Within HSE, Ge6Si9Sb (P1, No. 1) (dopants on nearby sites) is found to have a calculated largest Eg near the Fermi energy of 0.450 eV and a calculated E_gap (HOMO-LUMO) of 0.000 eV.

SrAlNbO5 (C2/c, No. 15) was studied in RS-DDH, where its calculated largest Eg near the Fermi energy equals 5.529 eV and its calculated E_gap (HOMO-LUMO) equals 5.529 eV.

Within r²SCAN, InAl2As2Sb (I-4m2, No. 119) is found to have a calculated largest Eg near the Fermi energy of 1.122 eV and a calculated E_gap (HOMO-LUMO) of 1.122 eV.

Within HSE, silver-site cadmium (Cd_Ag) in BaScAgS2Se (Cmcm, No. 63) (substitution level 1/6) is found to have a calculated largest Eg near the Fermi energy of 1.954 eV and a calculated E_gap (HOMO-LUMO) of 0.000 eV.

Within sX-LDA, Bi substituting for Pb in SrPbSe2 (P4/mmm) (1 in 8) (remark: doubtful) is found to have a calculated largest Eg near the Fermi energy of 0.997 eV and a net magnetic moment of the simulation cell (spin only) of 1 μB.

Within GGA-PBEsol, N substituting for O (next to 1 Mg, 2 Sn and 1 Zn) in MgZn3Sn2O8 (C2/m) (1 in 16) is found to have a calculated largest Eg near the Fermi energy of 1.009 eV and a calculated E_gap (HOMO-LUMO) of 0.000 eV.

Within DFT-LDA, NaLiSn2Br6 (R3, No. 146) is found to have a calculated largest Eg near the Fermi energy of 2.230 eV and a calculated E_gap (HOMO-LUMO) of 2.230 eV.

Within optB88-vdW, Ba3SrTa2O9 (P63/m) is found to have a calculated largest Eg near the Fermi energy of 4.157 eV and a calculated E_gap (HOMO-LUMO) of 4.157 eV.

Measurements on Cs2TeBr6 (Fm-3m) find an optical gap of 2.68 eV (powder, UV-visible absorption). Within r2SCAN+D3(BJ), vacancy-ordered double perovskite cesium tellurium bromide (Fm-3m, No. 225) is found to have a calculated largest Eg near the Fermi energy of 2.159 eV and a calculated E_gap (HOMO-LUMO) of 2.159 eV.

Ga2BAs2Sb (Cm, No. 8) was studied in DFT-LDA, where its calculated largest Eg near the Fermi energy equals 0.537 eV and its calculated E_gap (HOMO-LUMO) equals 0.537 eV.

A neutral Mg interstitial in LiMgBN2 (I-4m2) (45-atom cell) was studied in HSE, where its calculated largest Eg near the Fermi energy equals 2.575 eV and its calculated E_gap (HOMO-LUMO) equals 1.185 eV.

Experimentally, undoped Zn3Ta2O8 (C2/c) has a band gap of 4.5 eV (powder, UV-Vis diffuse reflectance). Within HISS, tantalum-site tin (Sn_Ta) in Zn3Ta2O8 (C2/c, No. 15) (substitution level 1/4) is found to have a calculated largest Eg near the Fermi energy of 3.969 eV, a calculated E_gap (HOMO-LUMO) of 1.721 eV, a net magnetic moment of the simulation cell (spin only) of 1 μB and a largest on-site spin moment of 0.780 μB.